First-principles data

MACE-MPA-0 (machine-learned potential) run on Hg₂STe (P-4m2, no. 115), +1% biaxial strain in the (001) plane, other dimensions held finished: strain energy = 1.668 meV per atom, mean biaxial stress (tension positive) = 0.823 GPa
PBEsol run on Ni₃Fe (R-3m, no. 166) finished: N(E) within ~0.2 eV of EF = 1.205 states/eV per atom, ⟨vF⟩ = 2.710 10⁵ m/s, electron spin polarization in an energy window around EF = -65.42 %, largest single-site spin moment (m_max) = 2.444 μ_B [expt.: Ni3Fe (phase not stated): ordered moment 2.97 μB (for Fe, ordered alloy, order about 0.9 assumed, neutron diffraction)]
revPBE run on HfZrC₂ (R-3m, no. 166) finished: N(E) within ~0.2 eV of EF = 0.142 states/eV per atom
PBE run on Sn₂GeSi (Pmm2, no. 25) finished: ΔEf = 0.11 eV/atom
vdW-DF-cx run on LiSbTe2 (R-3m) finished: CBM effective mass = 0.15 m₀
PBE run on beta-Ge3N4 (P63/m), +2% biaxial strain in the (0001) plane, other dimensions held finished: mean biaxial stress (tension positive) = 7.824 GPa
PBEsol run on Pb₄MnS₂Te₃ (C2/m, no. 12) finished: atomic volume = 28.3 A^3/atom
PBE run on zinc blende SiGe, +1.5% biaxial strain in the (001) plane, other dimensions held finished: calculated band gap Eg = 0.50 eV [expt.: Si0.5Ge0.5 (alloy, amorphous): optical gap 1.43 eV (film, hydrogenated a-Si,Ge:H, about 50 at.% Ge, magnetron sputtered, Tauc plot)]
LDA run on Cu₃Co (Pmm2, no. 25) finished: net spin moment = 0.34 μB/atom
PBEsol run on SrAgFeO₃ (P2/m, no. 10) finished: ΔEf = -1.49 eV/atom
r2SCAN run on ScAgTi2O6 (I-42m) finished: atomic volume = 10.8 A^3/atom
PET-MAD-S 1.6 (machine-learned potential) run on Cs₄Au₆S₅ (P31m, no. 157), at 0.5 GPa finished: atomic volume = 32.1 A^3/atom [expt.: Cs4Au6S5 (P31m) at ambient pressure: volume 32.04 Å³/atom (diffraction)]
PBE run on L12 TiPt3 (Pm-3m), +1% biaxial strain in the (110) plane finished: atomic volume = 15.5 A^3/atom [expt.: unstrained TiPt3 (Pm-3m): volume 14.80 Å³/atom (diffraction)]
PBE+D3(BJ) run on MoWP₂Cl₂ (P-6m2, no. 187) finished: N(E) within ~0.2 eV of EF = 0.741 states/eV per atom
r2SCAN run on Cd3ZnSe4 (P21), +1% uniaxial strain along [001] finished: atomic volume = 27.3 A^3/atom
CHGNet 0.3.0 (machine-learned potential) run on B2 RuV (Pm-3m) finished: bulk modulus K = 186 GPa